DFT results

TPSSh gives AgCuTl2S4 (I-42m) a calculated smallest valence-to-conduction band gap at the same k-point of 0.170 eV.
GW (G₀W₀@HSE06) gives monoclinic zinc tungstate a calculated smallest valence-to-conduction band gap at the same k-point of 4.946 eV.
HSE06 gives Ca$_4$NAsTe (Cmcm) a calculated smallest valence-to-conduction band gap at the same k-point of 1.854 eV.
AM05 predicts that the magnesium lead tin telluride MgPb$_2$SnTe$_4$ (C2/m) has a calculated smallest valence-to-conduction band gap at the same k-point of 0.631 eV.
HISS predicts that the scandium aluminum gallium nitride Sc$_2$AlGaN$_4$ (C2/m) has a calculated smallest valence-to-conduction band gap at the same k-point of 3.432 eV, a directional harmonic mean hole mass ⟨1/m$_h$*⟩⁻¹ of 0.649 mₑ, a G$_{VRH}$ of 149.6 GPa, an aggregate Young's modulus Y (VRH) of 374.5 GPa, a VRH Poisson's ratio of 0.251 and a longitudinal acoustic velocity (polycrystalline average) of 9.417 km s⁻¹.
RS-DDH predicts that BaSrCa$_2$Bi$_2$O (I4mm) has a calculated smallest valence-to-conduction band gap at the same k-point of 1.207 eV.
RS-DDH predicts that the potassium silver gold chloride K$_3$Ag$_2$AuCl$_6$ (C2/m) has a calculated smallest valence-to-conduction band gap at the same k-point of 7.169 eV.
HSE06 gives BeHgCdO3 (Imm2) a calculated smallest valence-to-conduction band gap at the same k-point of 0.839 eV and a directional harmonic mean hole mass ⟨1/m$_h$*⟩⁻¹ of 0.500 mₑ.
HSE06 gives akimotoite (MgSiO3) (R-3) (+1.5% uniaxial strain along [1-100], other dimensions held) a calculated smallest valence-to-conduction band gap at the same k-point of 7.973 eV. Measurements on unstrained MgSiO3 (enstatite, Pbca) find a band gap of 8.8 eV (300 K, normal-incidence specular reflectance).
DD-r2SCANH predicts that the sodium strontium lead iodide Na$_2$SrPbI$_6$ (R3) has a calculated smallest valence-to-conduction band gap at the same k-point of 5.247 eV.
HSE06 predicts that SrNiTeO$_6$ (P312) (+1.2% biaxial strain in the (0001) plane) has a calculated smallest valence-to-conduction band gap at the same k-point of 3.186 eV.
r2SCAN predicts that wurtzite AlP (P63mc) (-1% biaxial strain in the (0001) plane) has a calculated smallest valence-to-conduction band gap at the same k-point of 3.102 eV. Measurements on unstrained AlP (zincblende, F-43m) find a smallest direct gap of 3.62 eV (300 K, excitonic gap, photoluminescence).
RS-DDH gives Mg3ZnSi2O8 (Cm) (+1% uniaxial strain along [001]) a calculated smallest valence-to-conduction band gap at the same k-point of 6.986 eV.
HSE06 gives Cs$_2$AsOF$_5$ (I4mm) a calculated smallest valence-to-conduction band gap at the same k-point of 5.451 eV.
r2SCAN gives IrPTe (Pca21) (on the lattice of IrAsTe) a calculated smallest valence-to-conduction band gap at the same k-point of 1.603 eV.
TASK gives the cesium lithium indium chloride Cs$_2$LiInCl$_6$ (P-3m1) (-0.75% uniaxial strain along [1-100]) a calculated smallest valence-to-conduction band gap at the same k-point of 5.319 eV.
DD-PBE0 predicts that Cs2Mg2PAs (P4mm) has a calculated smallest valence-to-conduction band gap at the same k-point of 2.082 eV.
PBEsol+D3(BJ) predicts that Na2ZnO2 (I4/mmm) has a calculated smallest valence-to-conduction band gap at the same k-point of 1.824 eV.
GW (G₀W₀@PBE) predicts that K5CuSb2 (R-3m) has a calculated smallest valence-to-conduction band gap at the same k-point of 1.636 eV.
HSEsol gives the magnesium indium hafnium oxide MgIn$_2$HfO$_6$ (R3) (-4.5% uniaxial strain along [11-20], other dimensions held) a calculated smallest valence-to-conduction band gap at the same k-point of 4.354 eV.
HISS gives the cesium zinc bismuth bromide CsZnBiBr$_6$ (P312) a calculated smallest valence-to-conduction band gap at the same k-point of 4.697 eV.
HSE06 predicts that Al$_2$BP$_3$ (Imm2) has a calculated smallest valence-to-conduction band gap at the same k-point of 1.902 eV.
OFR2 gives Sn$_2$TiS$_3$Se$_3$ (P3m1) (at 2 GPa) a calculated smallest valence-to-conduction band gap at the same k-point of 0.469 eV.
HSE06 gives CaClI (P3m1) a calculated smallest valence-to-conduction band gap at the same k-point of 5.174 eV.
PBEsol predicts that the rubidium lithium zinc selenide RbLiZnSe$_2$ (I-4m2) has a calculated smallest valence-to-conduction band gap at the same k-point of 1.863 eV.
MS2 predicts that the sodium lithium selenide NaLiSe (P4/nmm) has a calculated smallest valence-to-conduction band gap at the same k-point of 3.134 eV.
HSE06 predicts that intermetallic Sr$_4$ZnCdBi$_4$ (Cm) (+3.6% biaxial strain in the (001) plane) has a calculated smallest valence-to-conduction band gap at the same k-point of 0.361 eV.
HISS gives In$_2$Ga$_2$AsP$_2$Sb (P2) (+2% biaxial strain in the (100) plane) a calculated smallest valence-to-conduction band gap at the same k-point of 0.774 eV, an E$_{strain}$ of 6.868 meV per atom and an avg. in-plane stress (+ = tension) of 2.135 GPa.
PBEsol gives the lutetium scandium gold oxide LuScAu$_2$O$_6$ (P2/m) (+1.5% biaxial strain in the (100) plane) (remark: doubtful: the gap is so narrow that the bands may be crossed or inverted) a calculated smallest valence-to-conduction band gap at the same k-point of 0.535 eV.
HSE06 gives CaGeF$_6$ (Fm-3m) (at 4 GPa) a calculated smallest valence-to-conduction band gap at the same k-point of 9.131 eV.
MS1 predicts that hafnium oxide (HfO$_2$) (Pmn2$_1$) has a calculated smallest valence-to-conduction band gap at the same k-point of 4.604 eV. Experimentally, HfO2 (monoclinic, P21/c) has a smallest direct gap of 5.61 eV (powder, 300 K, diffuse reflectance).
HSE06 predicts that fluorite-type magnesium fluoride (Fm-3m) has a calculated smallest valence-to-conduction band gap at the same k-point of 9.467 eV. As measured, MgF2 (P42/mnm) has an optical gap of 11.8 eV (single crystal).